Formula	Symmetry	Case	Functional	Remark	Result	measured
NbTaSe5	Pm	-	HSE06	-	calculated energy gap 0.00 eV	-
MoW2TaS8	P-6m2	-	PBE+D3(BJ)	-	E_form -1.01 eV atom⁻¹	-
titanium monosilicide (TiSi)	Cmmm	biaxial ε∥ = +1.5%, (001) plane	PBE	-	volume 14.9 Å³/atom	-
GeSb2Se2Te2	R3m	biaxial ε∥ = -0.8%, (0001) plane	rev-vdW-DF2	-	volume 28.3 Å³/atom	-
2H-copper gallium oxide	P6_3/mmc	biaxial ε∥ = -1.5%, (0001) plane	SCAN	-	calculated energy gap 1.09 eV	unstrained CuGaO2 (phase not stated): optical gap = 3.6 eV (direct absorption edge, at F and L points)
FeCo3	C2/m	-	PBE	-	a-axis length 8.310 angstrom; unit-cell edge length b 2.513 angstrom; c-axis lattice parameter 4.325 angstrom; calculated density 8.692 g/cm3; mean nearest-neighbour distance 2.478 angstrom; β (conventional cell) 100.2 degrees	-
β-germanium telluride	-	-	LDA	-	E_form -0.08 eV atom⁻¹	GeTe (R3m): formation enthalpy = -49.5 kJ/mol (powder, 298 K)
FePdNaF6	P4_2nm	-	PBE+U	-	magnetic moment 0.33 Bohr magnetons per atom	-
Ti8O13	R-3	-	MACE-MPA-0 (machine-learned potential)	-	E_form -3.08 eV atom⁻¹	-
AlCNi3	Pm-3m	biaxial ε∥ = -1.5%, (001) plane	PBE	-	calculated density 6.785 g/cm3; mean nearest-neighbour distance 2.022 angstrom; shortest bond length from Ni to its first coordination sphere 1.858 angstrom; largest Ni–ligand distance in the first coordination shell 1.905 angstrom; strain along the (001) plane normal 0.978 %	-
Cd3STe2	I-4m2	-	PBE	-	volume 32.3 Å³/atom	-
GaV4Se8	F-43m	with the lattice vectors of V4GaS8	SCAN	-	DOS within ~0.4 eV of EF 0.630 states/eV per atom	-
B2 FeCo	Pm-3m	-	PBEsol	-	DOS within ~0.2 eV of EF 0.731 states/eV per atom; spin polarization near the Fermi level -60.97 %; highest spin magnetic moment among all atomic sites 2.711 μ_B; E − E(CuPt-type) -110.0 meV per atom	ordered moment = 3.05 μB (ordered CsCl type, for Fe, approximate)
ordered Hg0.5Zn0.5Se	P3m1	(0001) biaxial strain, ε∥ = +1.6%, ε⊥ = 0	r2SCAN	-	mean nearest-neighbour distance 2.553 angstrom; shortest bond length from Hg to its first coordination sphere 2.658 angstrom; largest Hg–ligand distance in the first coordination shell 2.676 angstrom	-
NbTa2N3	R32	-	revPBE	-	volume 11.1 Å³/atom	-
ordered Sc0.625Al0.375N	P2/m	-	PBE	-	E − E(Pm order, 33% unlike pairs) 6.455 meV per atom	-
AlBAs2	Pmma	-	PW91	doubtful	DOS within ~0.2 eV of EF 0.045 states/eV per atom	-
SnAu2Ag	F-43m	-	PBE	-	DOS within ~0.2 eV of EF 0.276 states/eV per atom; average band velocity magnitude at EF 9.365 10⁵ m/s	-
ordered MgBr0.5Cl1.5	Pm	-	MACE-MPA-0+D3(BJ) (machine-learned potential)	-	volume 23.3 Å³/atom	-
germanium (Ge)	Cmcm	-	r2SCAN	-	calculated energy gap 0.43 eV	-
lithium aluminide (LiAl)	P4/mmm	-	PBEsol	-	DOS within ~0.2 eV of EF 0.258 states/eV per atom; average band velocity magnitude at EF 10.93 10⁵ m/s	-
ordered Ge0.25Si0.75	R3m	biaxial ε∥ = +1%, (0001) plane	PBE	without LO-TO splitting	highest phonon wavenumber at q = 0 (without LO–TO splitting) 471 cm-1	Ge0.25Si0.75 (diamond-type random alloy, Fd-3m): highest zone-centre phonon = 502 cm⁻¹ (film, 300 K, Raman scattering)
Mn2PBr	R-3m	-	PBEsol	not the ground state	magnetic moment 1.38 Bohr magnetons per atom	-
YbGeP2	P3m1	-	PET-OMat-S (machine-learned potential)	doubtful: the cells may differ in a second way, such as a distortion that only some of them made, so their differences needn't come from the stated change	elastic tensor component C11 78.62 GPa; elastic tensor component C12 85.07 GPa; elastic tensor component C13 6.04 GPa; elastic tensor component C33 125.1 GPa; elastic tensor component C44 15.15 GPa	-
Al3YO6	C2/m	-	TPSS	doubtful: it includes the strain energy of another functional's geometry	E_form -3.15 eV atom⁻¹	-
TiHfBiKO6	F-43m	-	MACE-MPA-0+D3(BJ) (machine-learned potential)	-	min. optical phonon freq. at Γ (imag. as negative) -233.5 cm-1	-
ZrN	Fm-3m	at 9 GPa	AM05	-	volume 11.5 Å³/atom	ZrN (Fm-3m) at ambient pressure: volume = 11.99 Å³/atom (diffraction)
ordered Cs0.5Rb0.5GeI3	P4/mmm	-	PBEsol	doubtful: the gap is so narrow that the bands may be inverted	CBM effective mass 0.06 m_0	-
Sb2Te3	-	sheet, +1% biaxial strain in its plane	PBE+D4	-	ionization energy 4.97 eV	-
ordered Sn0.5Ge0.25Si0.25O2	Cmmm	uniaxial [001] strain of +2.4%, laterally clamped	PBEsol	-	calculated smallest direct gap 1.063 eV	-
fluorite-type nickel disilicide	-	-	PBEsol+SOC	-	DOS within ~0.2 eV of EF 0.297 states/eV per atom; average band velocity magnitude at EF 6.530 10⁵ m/s	-
R8 silicon	-	(0001) biaxial strain, ε∥ = +2%, ε⊥ = 0	r2SCAN	-	min. optical phonon freq. at Γ (imag. as negative) 159.5 cm-1	-